DFT results

Crystal	Symmetry	System	lab value	Method	Remark	Result
WCu₄	I4/m	-	-	DFT-HSE06	without LO-TO splitting	top optical phonon 238 cm-1
InAl₄BAs₆	P3m1	-	-	GFN1-xTB (tight binding)	without LO-TO splitting	top optical phonon 604 cm-1
Ba₂Ga₄Te₃Se₅	Pm	-	-	DFT-PBEsol	-	longitudinal speed of sound in a polycrystal 3.042 km/s; transverse speed of sound in a polycrystal 1.721 km/s; elastic Debye temperature 182.6 K
RbYS₂	R3̄m	at 2 GPa	RbYS2 (R-3m) at ambient pressure: volume = 26.95 Å³/atom (302 K, diffraction)	DFT-PBEsol	-	volume 25.4 Å³/atom
Sc2TlO4F	C2/m	-	-	DFT-r2SCAN	-	lowest optical phonon at the zone centre (negative if imaginary) -166.8 cm⁻¹; mean electronic relative permittivity 5.280; long-wavelength refractive index (mean over directions) 2.298
SrPd2Au4	I4/mmm	-	-	DFT-PBEsol	without LO-TO splitting	top optical phonon 218 cm-1
Zr₆CSb	R3̄	at the lattice parameters of Ti₆CSb	-	DFT-r2SCAN	-	density of states within about 0.2 eV of the Fermi level 0.729 states/eV per atom
BaSrPdSi	R3m	-	-	mBEEF	-	calculated band gap 0.00 eV
ordered Hf₀.₂₅Zr₀.₇₅O₂	Pm	-	-	r2SCAN+D3(BJ)	-	mean electronic relative permittivity 5.651; long-wavelength refractive index (mean over directions) 2.377
GdNiAs	P6₃/mmc	-	-	DFT-PBEsol	-	energy of formation -1.11 eV/atom
CuPtO3	R-3	-	-	DFT-PBEsol	-	volume 10.6 Å³/atom
InZnGaAl₂	I4mm	-	-	DFT (LDA)	doubtful: it includes the strain energy of another functional's geometry	energy of formation 0.05 eV/atom
ZrTi2C	Cmmm	-	-	PBEsol+DMFT	-	largest lasting moment of a d shell in the paramagnet 0.146 μB; largest instantaneous moment of a d shell 1.595 μB; mass enhancement of the quasiparticles 1.149
Zr3Ru	Immm	-	-	DFT-PBEsol	-	transverse speed of sound in a polycrystal 2.681 km/s; elastic Debye temperature 332.2 K
Mn₂InB₂	Cmmm	-	-	HISS	-	calculated band gap 0.00 eV
CsK₃Au₂P₂	Pm	-	-	DFT-r2SCAN	-	mean distance from the P site to its 2 nearest neighbours 2.403 Å